DFT results

Formula, Space group, Case, Functional, Remark, Result, measured
HgZnS2, P3m1, -, LDA, -, hole effective mass m_h* harmonically averaged over directions 0.197 m_0; Voigt–Reuss–Hill shear modulus 19.08 GPa; VRH Young's modulus 52.68 GPa; c11 91.04 GPa; c12 58.35 GPa, -
Ge2Sb2S5, Cm, -, LDA, -, E_f -0.3 eV per atom, -
TaNiAgZn, P4mm, pressurized to 8 GPa, PBEsol, -, density ρ 12.48 g/cm^3; mean nearest-neighbour distance 2.527 Å; average of the 9 shortest interatomic distances from the Ni site 2.535 Å, -
rutile MoO2, P42/mnm, -, SCAN, -, magnetic moment per atom 0.7 μ_B/atom, -
Pt7FeNi8, Fmmm, -, PBE, -, density ρ 14.86 g/cm^3; mean nearest-neighbour distance 2.608 Å; unit-cell edge length a 5.389 Å; length of lattice vector b 10.78 Å; lattice constant c 14.55 Å; average of the 14 shortest interatomic distances from the Pt site 2.799 Å, -
Ga2AlAs3, Cm, -, PBE, -, computed direct band gap 0.534 eV, -
CsCl, Pm-3m, -4.5% biaxial strain in the (110) plane, GW (G₀W₀@LDA), -, computed energy gap 7.5 eV, unstrained CsCl (Pm-3m): band gap = 8.2 eV
Sn3GeSi2N8, Pm, "biaxial ε_∥ = +2%, (001) plane", PBEsol, -, cell volume per atom 14 A^3/atom, -
α-sodium trioxovanadate(V), -, -, PBEsol, -, computed energy gap 3.2 eV, "band gap = 3.1 eV (powder, 295 K, diffuse reflectance)"
Ge2SSe3, P3m1, -, PBE+D3(BJ), -, E_f -0.2 eV per atom, -
Si2CGe, P3m1, "uniaxial ε_[0001] = -2.25%, ε_⊥ = 0", PBE, -, N(E) within ~0.4 eV of E_F 0.166 states/eV per atom; total energy per atom referenced to zero strain 6.635 meV atom⁻¹; stress along the uniaxial loading direction (positive for tension) -6.372 GPa, -
ZrSiN2O, Cc, -, r2SCAN, -, cell volume per atom 15 A^3/atom, -
Li7TaO6, R3, "biaxial ε_∥ = +1%, (0001) plane", r2SCAN, -, hole effective mass m_h* harmonically averaged over directions 1.211 m_0, -
Cd2Be3S4Te, R3m, -, PET-OMat-S (machine-learned potential), without LO-TO splitting, highest optical phonon frequency at Γ 605 cm-1, -
Li3Ti8O16, P-4m2, -, r2SCAN, -, N(E) within ~0.4 eV of E_F 0.287 states/eV per atom, -
hexagonal sodium antimonide, P6_3/mmc, -, PBEsol, -, computed energy gap 0.4 eV, "band gap = 1.1 eV (hexagonal, Na3As type, n-type)"
HfZr3S8, Pmm2, -, PBE, -, electron band mass 0.17 m_0, -
TaVS5, I4mm, -, PBEsol, -, E_f -0.4 eV per atom, -
HfMoZr2Te8, -, nanosheet, PBEsol, -, magnetic moment per atom 0.1 μ_B/atom, -
Mn3Ni3Ge2, R-3m, -, r2SCAN+rVV10, -, magnetic moment per atom 1.0 μ_B/atom, -
Si3GeN4SeO, P1, +0.75% biaxial strain in the (100) plane, PBE0@PBE, "doubtful: the k-points may have missed a band edge, or a crossing of bands", computed direct band gap 5.788 eV, -
Hg2BiCl, R3m, -, PW91, -, N(E) within ~0.2 eV of E_F 0.202 states/eV per atom, -
La2FeScO6, P4/mmm, pressurized to 10 GPa, PBE, doubtful, maximum site-projected spin moment 1.985 μ_B, -
Pd6SiGe2, P3, "biaxial ε_∥ = +0.8%, (0001) plane", MACE-MPA-0 (machine-learned potential), -, total energy per atom referenced to zero strain 0.562 meV atom⁻¹; average of the two in-plane principal stresses (tension taken as positive) 0.719 GPa, -